## cubic AlAs, +1% (001) biaxial strain, out-of-plane dimension fixed
WC results
remark: doubtful: the result may have an error that comes from the set-up or the analysis
mean electron mass: 0.33 m_e
lab value: unstrained AlAs (F-43m): electron mass = 0.34 m_e (300 K, density-of-states, per valley)

## InGaPAs (Pmm2), +2.4% uniaxial strain along [010]
DFT-LDA results
remark: without LO-TO splitting
top optical phonon: 334 cm-1

## Sr3Ti2SnO9 (No. 123), (001) in-plane biaxial strain of +4.5%
GGA-PBE results
mean electron mass: 0.72 m_e

## GeSi7 (No. 6), constrained to the SnSi7 lattice
r²SCAN results
mean distance to the nearest neighbour: 2.404 Å
mean distance from the Ge site to its 4 nearest neighbours: 2.442 Å

## InAlO3 (No. 12)
DFT-LDA results
calculated smallest direct gap: 2.126 eV

## TaNbN2 (P-6m2)
GGA-PBE results
density: 11.45 g/cm³
mean distance to the nearest neighbour: 2.235 Å
lattice constant a: 2.956 Å
lattice constant c: 5.783 Å
mean distance from the Nb site to its 6 nearest neighbours: 2.241 Å

## GaAl2Sb3 (No. 9)
HSE results
remark: doubtful: it includes the strain energy of another functional's geometry
energy relative to the Cm order: -0.139 meV/atom

## SnSi4C5 (No. 156)
GGA-PBE results
lattice constant a: 3.197 Å
lattice constant c: 13.15 Å
density: 4.152 g/cm³
mean distance to the nearest neighbour: 1.912 Å
shortest distance from Sn to its first shell of neighbours: 2.066 Å
longest distance from Sn to its first shell of neighbours: 2.209 Å

## BaSr2Cl6 (No. 174), (0001) in-plane biaxial strain of -1.5%
GGA-PBEsol results
calculated smallest direct gap: 4.554 eV

## NaCl-type AgI
PBE+D3 results
volume: 28.6 Å³/atom
lab value: AgI (P6mm): volume = 34.45 Å³/atom (diffraction)

## Hg3S2Te (C2), +3.6% biaxial strain in the (100) plane, other dimensions held
rVV10 results
calculated smallest direct gap: 0.634 eV

## Hf3ZrS6Se2 (Pm)
PET-MAD-S 1.6+D3(BJ) (machine-learned potential) results
lowest optical phonon at the zone centre (negative if imaginary): 22.02 cm⁻¹